revPBE predicts that NbS2Cl2 (C2/m) (remark: it relaxed far from the starting structure) has a mean atomic volume of 32.8 Å³/atom. In experiments on it, the volume is 21.90 Å³/atom (diffraction).

MS2 predicts that monoclinic K₃CdB₅O₁₀ (P2₁/c) has a mean atomic volume of 14.2 Å³/atom. Measurements on K3CdB5O10 (P21/c) find a volume of 13.75 Å³/atom (296 K, diffraction).

PET-MAD (a learned potential that was trained on r²SCAN), at its own relaxed structure and not DFT's gives D024 ZrPd3 (P63/mmc) a mean atomic volume of 16.0 Å³/atom. Measurements on it find a volume of 15.74 Å³/atom (diffraction).

GGA-PBEsol predicts that A15 Mo3Al (Pm-3n) has a mean atomic volume of 14.9 Å³/atom.

AM05 predicts that orthorhombic BaV₂O₆·H₂O (P2₁2₁2₁) has a mean atomic volume of 14.0 Å³/atom.

vdW-DF-cx gives TlInP2Se6 (P-1) a mean atomic volume of 25.9 Å³/atom. Experiment gives it a volume of 26.06 Å³/atom (175 K, diffraction).

r²SCAN gives alpha-MnAs (P63/mmc) a mean atomic volume of 17.4 Å³/atom. Experiment gives MnAs (Pnma) a volume of 16.73 Å³/atom (diffraction).

HSEsol predicts that orthorhombic PbHfO₃ (lead hafnate) (Pbam) has a mean atomic volume of 13.8 Å³/atom. Experiment gives it a volume of 14.12 Å³/atom (diffraction).

HSE06 predicts that CsCl-type CsI (Pm-3m) has a mean atomic volume of 50.2 Å³/atom. In experiments on CsI (Pm-3m), the volume is 47.62 Å³/atom (diffraction).

B3LYP predicts that hexagonal CaMg₂ (P6₃/mmc) has a mean atomic volume of 28.6 Å³/atom. In the lab, CaMg2 (P63/mmc) shows a volume of 28.74 Å³/atom (293 K, diffraction).

r²SCAN+D3 gives vysotskite (palladium sulfide) (P4₂/m) a mean atomic volume of 17.1 Å³/atom. Experiment gives PdS (P42/m) a volume of 17.08 Å³/atom (diffraction).

HSE06 gives tetragonal BaC2 (I4/mmm) a mean atomic volume of 23.0 Å³/atom.

GGA-PBEsol predicts that rhombohedral AgAsSe₂ (R3̄m) has a mean atomic volume of 20.6 Å³/atom. As measured, it has a volume of 22.54 Å³/atom (diffraction).

PET-OMATPES (a learned potential that was trained on r²SCAN), at its own relaxed structure and not DFT's gives B2 YIr (Pm-3m) a mean atomic volume of 20.0 Å³/atom. Experimentally, it has a volume of 19.65 Å³/atom (diffraction).

vdW-DF3-opt2 predicts that monoclinic ZrS₃ (zirconium trisulfide) (P2₁/m) has a mean atomic volume of 20.6 Å³/atom.

r²SCANh gives hcp holmium a mean atomic volume of 32.0 Å³/atom. In the lab, it shows a volume of 31.12 Å³/atom (diffraction).

HSE06+D3 gives rhombohedral InF₃ (indium fluoride) (R3̄c) a mean atomic volume of 14.8 Å³/atom. As measured, it has a volume of 15.19 Å³/atom (diffraction).

MS2 predicts that D022 VPt₃ has a mean atomic volume of 14.4 Å³/atom. In experiments on VPt3 (I4/mmm), the volume is 14.58 Å³/atom (diffraction).

HSEsol gives YbIn3 (Pm-3m) a mean atomic volume of 24.3 Å³/atom. In the lab, it shows a volume of 24.51 Å³/atom (diffraction).

GGA-PBEsol gives γ-copper iodide (F4̄3m) a mean atomic volume of 26.2 Å³/atom. When it is measured, the volume is 27.74 Å³/atom (diffraction).

r²SCAN0 gives Na (Im-3m) a mean atomic volume of 38.0 Å³/atom. In the lab, it shows a volume of 37.71 Å³/atom (5 K, diffraction).

r²SCAN predicts that NaInSe2 (R-3m) has a mean atomic volume of 24.1 Å³/atom. As measured, it has a volume of 23.79 Å³/atom (diffraction).

GGA-PBE predicts that monoclinic NaCeP₂Se₆ (P2₁/c) has a mean atomic volume of 26.6 Å³/atom. When it is measured, the volume is 25.52 Å³/atom (293 K, diffraction).

GGA-PBE predicts that wurtzite cadmium selenide (P6₃mc) has a mean atomic volume of 29.8 Å³/atom. As measured, CdSe (P63mc) has a volume of 28.05 Å³/atom (diffraction).

revPBE gives orthorhombic barium bromide a mean atomic volume of 38.2 Å³/atom. Measurements on BaBr2 (Pnma) find a volume of 33.90 Å³/atom (diffraction).

rVV10 gives orthorhombic potassium cyanide (Pmmn) a mean atomic volume of 21.8 Å³/atom.

PET-OMat (a learned potential that was trained on PBE), at its own relaxed structure and not DFT's gives delta-TaN (Fm-3m) a mean atomic volume of 10.8 Å³/atom. Measurements on TaN (P6/mmm) find a volume of 11.31 Å³/atom (diffraction).

revPBE predicts that chromium germanium carbide MAX phase has a mean atomic volume of 11.5 Å³/atom.

optB86b-vdW predicts that CsCl-type ScAg has a mean atomic volume of 19.6 Å³/atom. When ScAg (Pm-3m) is measured, the volume is 19.86 Å³/atom (diffraction).

vdW-DF-cx predicts that chalcopyrite silver aluminum telluride has a mean atomic volume of 30.2 Å³/atom. In the lab, AgAlTe2 (I-42d) shows a volume of 29.31 Å³/atom (diffraction).

RPBE gives α-bismuth ferrite a mean atomic volume of 13.4 Å³/atom. When BiFeO3 (R3c) is measured, the volume is 12.36 Å³/atom (296 K, diffraction).

GGA-PBE predicts that tetragonal RhGa₃ (P4₂/mnm) has a mean atomic volume of 17.9 Å³/atom. When RhGa3 (Cmc21) is measured, the volume is 15.56 Å³/atom (diffraction).